DFT results

Within optB88-vdW, the GaIn$_{4}$Sb$_{5}$(100) surface (I$\bar{4}$m2, no. 119) (film 9.3 angstroms in thickness) is found to have a calculated band gap of 0.49 eV. As measured, bulk Ga0.2In0.8Sb (alloy, F-43m) has a band gap of 0.23 eV (polycrystal, 300 K, electrical and optical).
Within HSE06@PBE, a sheet of Bi$_{6}$Sb$_{2}$Se$_{11}$S is found to have a calculated band gap of 1.23 eV.
Within PBE, the (001) surface plane of caesium triiodide (CsI$_{3}$) (Pnma, no. 62) (film 5.2 angstroms in thickness) is found to have a calculated band gap of 2.06 eV. As measured, bulk CsI3 (Pnma) has a band gap of 1.79 eV (single crystal).
Within LDA, the (010) surface of Nb2Se3 (P21/m) (3.4 Å film) is found to have a calculated band gap of 0.00 eV. As measured, bulk Nb2Se3 (P21/m) has a band gap of 0 eV (a metal, no gap).
W2SSe3 (Pmc21) was studied in HSE06@PBE, where its calculated band gap equals 1.39 eV.
lead dibromide (PbBr$_{2}$) (Pnma, no. 62) was studied in HSE06@PBE, where its calculated band gap equals 3.29 eV.
the monoclinic dicopper tin trisulfide(010) surface (film 11.4 angstroms in thickness) was studied in PBEsol (remark: doubtful: the gap is so narrow that the bands may be crossed or inverted), where its calculated band gap equals 0.11 eV.
Within PBE+D4, a sheet of GaIn$_{3}$Se$_{3}$S (Pm, no. 6) (number of layers: 3) is found to have a calculated band gap of 0.84 eV.
The (0001) surface of dhcp Al (P63/mmc) (7.0 Å film) was studied in PBEsol, where its calculated band gap equals 0.00 eV. As measured, bulk Al (phase not stated) has a band gap of 0 eV (a metal, no gap).
Within r²SCAN, the (100) surface of ZrTiO4 (Pmn21) (5.8 Å film) is found to have a calculated band gap of 4.60 eV. In the lab, bulk ZrTiO4 (alloy, Pbcn) shows a band gap of 3.65 eV (diffuse reflectance at room temperature).
Within PW91, the α-cristobalite silicon(IV) oxide(001) surface (film 8.8 angstroms in thickness) is found to have a calculated band gap of 3.98 eV. In experiments on bulk SiO2 (phase not stated), the band gap is 9.0 eV (indirect).
Within PBE+D3(BJ), a sheet of vulcanite (cupric telluride) (number of layers: 4) is found to have a calculated band gap of 0.00 eV.
Within RPBE, the Mo$_{3}$Ti$_{2}$(100) surface (C2/m, no. 12) (film 12.7 angstroms in thickness) is found to have a calculated band gap of 0.00 eV.
A sheet of TiHf$_{4}$S$_{10}$ (C2/m, no. 12) (number of layers: 2) was studied in PBE+D3(BJ), where its calculated band gap equals 0.60 eV.
Within HSE06, AlGa$_{2}$In$_{2}$Sb$_{5}$ (R3m, no. 160) is found to have a calculated band gap of 0.26 eV.
the Na$_{5}$Cl$_{3}$I$_{2}$(100) surface (C2/m, no. 12) (film 12.3 angstroms in thickness) was studied in PBE, where its calculated band gap equals 3.71 eV.
the GaIn$_{2}$As$_{2}$Sb(11$\bar{2}$0) surface (P3m1, no. 156) (film 6.5 angstroms in thickness) was studied in r²SCAN+D4, where its calculated band gap equals 0.48 eV.
Within PBE, WZ gallium monoarsenide is found to have a calculated band gap of 0.53 eV. As measured, GaAs (F-43m) has a band gap of 1.43 eV (bulk).
Hf2SnSiO8 (Immm) was studied in PBE, where its calculated band gap equals 1.99 eV.
Within WC, AuPt (P$\bar{6}$m2, no. 187) is found to have a calculated band gap of 0.00 eV. In the lab, Au0.5Pt0.5 (alloy) shows a band gap of 0 eV (metallic, no gap).
Within PBEsol, the NiZr$_{2}$(101) surface (I4/mcm, no. 140) (film 8.0 angstroms in thickness) is found to have a calculated band gap of 0.00 eV. As measured, bulk NiZr2 (I4/mcm) has a band gap of 0 eV (a metal, no gap).
Within HSE06@PBE, a sheet of yttrium trichloride (YCl$_{3}$) (C2/m, no. 12) (number of layers: 2) is found to have a calculated band gap of 6.42 eV.
Within PBE, the (110) surface of ZrTiN2 (P4/mmm) (8.9 Å film) is found to have a calculated band gap of 0.00 eV.
Within PBE, rutile HfO2 (P42/mnm) is found to have a calculated band gap of 3.89 eV. When HfO2 (phase not stated) is measured, the band gap is 5.65 eV (indirect).
Within r²SCAN, the chalcostibite copper antimony disulphide(100) surface (film 9.0 angstroms in thickness) is found to have a calculated band gap of 0.38 eV. Experiment gives CuSbS2 (Pnma) an optical gap of 1.4 eV (taken as an indirect edge, at an unstated temperature, by diffuse reflectance, on a powder).
A freestanding sheet of GeBiSbTe4 (R3m, rhombohedral) (1 monolayer) was studied in SCAN, where its calculated band gap equals 0.38 eV. As measured, bulk GeBiSbTe4 (trigonal, R-3m) has a band gap of 0.2 eV.
Within HSE06@PBE, Re3Te2Se2Br (P-1) is found to have a calculated band gap of 1.19 eV.
Bi$_{2}$Sb$_{2}$S$_{3}$Te$_{3}$ (Cm, no. 8) was studied in r²SCAN+D3(BJ), where its calculated band gap equals 0.60 eV.
Li3AgMg2C4O12 (P1) was studied in PBEsol, where its calculated band gap equals 2.96 eV.
Within optB88-vdW, the (110) surface plane of lithium gallium disulfide (LiGaS$_{2}$) (I$\bar{4}$2d, no. 122) (film 6.0 angstroms in thickness) is found to have a calculated band gap of 2.70 eV. In the lab, bulk LiGaS2 (Pna21) shows a band gap of 4.15 eV.
the alpha-plumbic oxide(100) surface (Pbcn, no. 60) (film 7.6 angstroms in thickness) was studied in PBEsol, where its calculated band gap equals 0.49 eV. As measured, bulk PbO2 (β, P42/mnm) has an optical gap of 1.7 eV.
Within PBEsol, Ga$_{2}$Zn$_{2}$Na (I4/mmm, no. 139) is found to have a calculated band gap of 0.00 eV.